Simulation summary

We ran SCAN+rVV10 on Al1 As5 Ga2 In2 [I-4m2, No. 119] and found that its calculated direct gap E_g,dir is 0.597 eV.

We ran PBE0+SOC on Ag1 In2 Li1 Se4 [I-4, No. 82] and found that its calculated electronic band gap is 2.3 eV.

When S2 Se1 Te1 Zn4 [Pm, No. 6] (-0.8% [100] uniaxial strain) is calculated with HSE06, the calculated direct gap E_g,dir is 2.009 eV.

When Ca3MgTe4 [Pm-3m] is calculated with r2SCAN, the ρ_calc is 4.356 g/cm3, the mean NN distance is 3.149 Å, the unit cell dimension a is 6.297 Å, the average distance between Ca and its 6 nearest neighbours is 3.149 Å and the average distance between Mg and its 6 nearest neighbours is 3.149 Å.

We ran HSE03+SOC on Cd2GeSiBi4 [I-4] and found that its calculated electronic band gap is 0.0 eV.

We ran r2SCAN on Nb5 S6 Ta1 [P-31m, No. 162] (under biaxial strain of +2% in the (0001) plane) and found that its lattice strain perpendicular to the (0001) planes is -1.474 %.

When Cd1 Se2 Te3 Zn4 [R3m, No. 160] (+2% [1-100] uniaxial strain) is calculated with PET-OMat-S (machine-learned potential) (remark: without LO-TO splitting), the highest phonon wavenumber at q = 0 (without LO–TO splitting) is 211 cm-1.

We ran r²SCAN+SOC on Al1 Ni3 Sr1 Zn1 [P2/m, No. 10] and found that its D(E) averaged from about 0.2 eV below to about 0.2 eV above E_F is 0.552 states/eV per atom.

When Mo1 Nb3 W2 [P2/m, No. 10] (+0.75% [001] uniaxial strain) is calculated with PBEsol (remark: without LO-TO splitting), the highest phonon wavenumber at q = 0 (without LO–TO splitting) is 248 cm-1.

We ran rVV10 on SiSe2 [P-3m1] and found that its volume is 22 Å³ per atom. Experimentally, SiSe2 (Ibam) has a volume of 28.25 Å³/atom (diffraction).

We ran r2SCAN on TiWSi4 [F222] and found that its D(E) averaged from about 0.2 eV below to about 0.2 eV above E_F is 0.279 states/eV per atom, its isotropically averaged Drude plasma energy is 3.325 eV and its direction-averaged ρλ is 22.05 10⁻¹⁶ Ω m².

When MgAgAs-type TiPtGe is calculated with MS0, the volume is 17 Å³ per atom.

We ran optPBE-vdW on TaMnIrAl [F-43m] (+1.5% uniaxial strain along [111], other dimensions held) (remark: without LO-TO splitting) and found that its highest phonon wavenumber at q = 0 (without LO–TO splitting) is 295 cm-1.

When Be2 Cd2 S3 Se1 [R3m, No. 160] (-1.5% [1-100] uniaxial strain) is calculated with PBEsol, the strain energy E_s is 0.997 meV/atom and the axial stress under uniaxial loading (tensile positive) is -1.067 GPa.

When Al2 Ga1 In2 Sb5 [R3m, No. 160] is calculated with r²SCAN+D3(BJ)-ATM, the formation energy per atom is -0.2 eV atom⁻¹.

We ran r2SCAN on Mg2TaN3 [Cmc21] and found that its calculated electronic band gap is 3.4 eV.